DFT results

* AsP3 in R3m, -2.25% biaxial strain in the (0001) plane: MS-PBEl computed direct gap Eg,dir 1.650 eV
* orthorhombic InS in Pnnm: DD-RSH-CAM computed direct gap Eg,dir 2.269 eV [lab value: smallest direct gap 2.58 eV (orthorhombic, single crystal, 10 K, optical absorption)]
* FeSi-type RuGe: HSE06 computed direct gap Eg,dir 0.730 eV [lab value: band gap 0.15 eV (B20 cubic, ceramic, electrical resistivity)]
* Cd1 Cu2 Ge1 S3 Se1 in Cm: HSEsol computed direct gap Eg,dir 1.488 eV, hole effective mass mh* harmonically averaged over directions 0.353 mₑ
* S1 Se3 Sn1 Zr1 in P2₁/m: HSE06+D3 computed direct gap Eg,dir 1.614 eV
* AgYIn2I6 in R3: HSE06 (remark: doubtful: the cell's symmetry or starting geometry may have kept it from a lower structure) computed direct gap Eg,dir 2.594 eV, hole effective mass mh* harmonically averaged over directions 1.435 mₑ
* Ba3ZrTi2O9 in Pmm2, +3% biaxial strain in the (010) plane, other dimensions held: r2SCAN computed direct gap Eg,dir 3.004 eV
* cyclododecasulfur (S), pressurized to 4.5 GPa: GLLB-SC computed direct gap Eg,dir 2.926 eV
* alpha-PbO2-type GeO2 in Pbcn: GW (G₀W₀@r2SCAN) computed direct gap Eg,dir 4.613 eV [lab value: GeO2 (rutile, P42/mnm): band gap 4.68 eV (10 K, optical absorption)]
* Sr₃SnSe (strontium tin selenide) in Pm3̄m: HSE06 computed direct gap Eg,dir 0.343 eV
* Au2 Se4 Si1 Zn1 in Pmn2₁, -3% axial strain in the [001] direction: Hartree-Fock computed direct gap Eg,dir 7.739 eV
* Be₂Zn₅S₇ (beryllium zinc sulfide) in R3m, ε_biax = +3% in the (0001) plane, all other strains zero: r2SCAN+rVV10 computed direct gap Eg,dir 2.934 eV
* MoO3 in Cmcm: GW (G₀W₀@r2SCAN) computed direct gap Eg,dir 1.564 eV [lab value: MoO3 (orthorhombic alpha-MoO3, Pnma): smallest direct gap 3.2 eV (nanostructure, diffuse reflectance spectroscopy)]
* ZrTiSe₆ (zirconium titanium selenide) in P1̄: HSE06+D3(BJ) computed direct gap Eg,dir 0.864 eV
* Al4 C1 N2 O1 in I4̄2m: mBEEF computed direct gap Eg,dir 3.209 eV
* GeCl3 in R-3, at 4 GPa: r2SCAN+D3(BJ) computed direct gap Eg,dir 4.087 eV
* Ba1 Mg1 O1 Sb2 Sr2 in I4mm: v2-sregTM computed direct gap Eg,dir 1.125 eV
* As1 B7 P2 Sb4 in R3m: GW (G₀W₀@HSE06) computed direct gap Eg,dir 1.600 eV
* B2 Br3 I3 in P6̄, pressurized to 1 GPa: r2SCAN computed direct gap Eg,dir 3.220 eV
* Mg2 Se3 Te2 Zn3 in R3m, pressurized to 1 GPa: evGW0@PBEsol computed direct gap Eg,dir 1.686 eV
* AlInSe₂ (aluminum indium selenide) in R3m: MGGAC (remark: doubtful: the gap is so narrow that the bands may be crossed or inverted) computed direct gap Eg,dir 1.981 eV
* SrCaO₄ (strontium calcium oxide) in C2: HSE06 computed direct gap Eg,dir 5.600 eV
* C₂H₃AgClN in P2₁/m: DSH computed direct gap Eg,dir 6.400 eV
* As1 B2 Sb1 in Cm, +2% axial strain in the [100] direction: LDA computed direct gap Eg,dir 0.535 eV
* Be2 P3 Sb1 Sn2 in C2: DD-PBE0 computed direct gap Eg,dir 0.981 eV
* Cl1 Cs1 O2 in Cmcm, -3% equibiaxial strain in (100): r2SCAN0 computed direct gap Eg,dir 5.588 eV
* Ba₂TiSnO₆ (barium titanium tin oxide) in Pmm2: B3LYP+SOC computed direct gap Eg,dir 4.388 eV
* CdHgZn₄O₆ (cadmium mercury zinc oxide) in P3m1: HSE06 computed direct gap Eg,dir 0.386 eV, hole effective mass mh* harmonically averaged over directions 0.883 mₑ
* oxammite (C₂H₁₀N₂O₅), +1.6% equibiaxial strain in (100): RS-DDH computed direct gap Eg,dir 7.552 eV
* MgCdSSe in R3m, -0.75% uniaxial strain along [0001]: DD-r2SCANH computed direct gap Eg,dir 2.911 eV
* Sr2B2SiO7 in P-421m: DD-r2SCANH computed direct gap Eg,dir 8.762 eV
* Ba2MgS2Br2 in I4/mmm, +3.6% biaxial strain in the (001) plane: HSE06 computed direct gap Eg,dir 3.929 eV, energy relative to the unstrained structure 18.02 meV atom⁻¹, mean in-plane normal stress in the tension-positive convention 2.606 GPa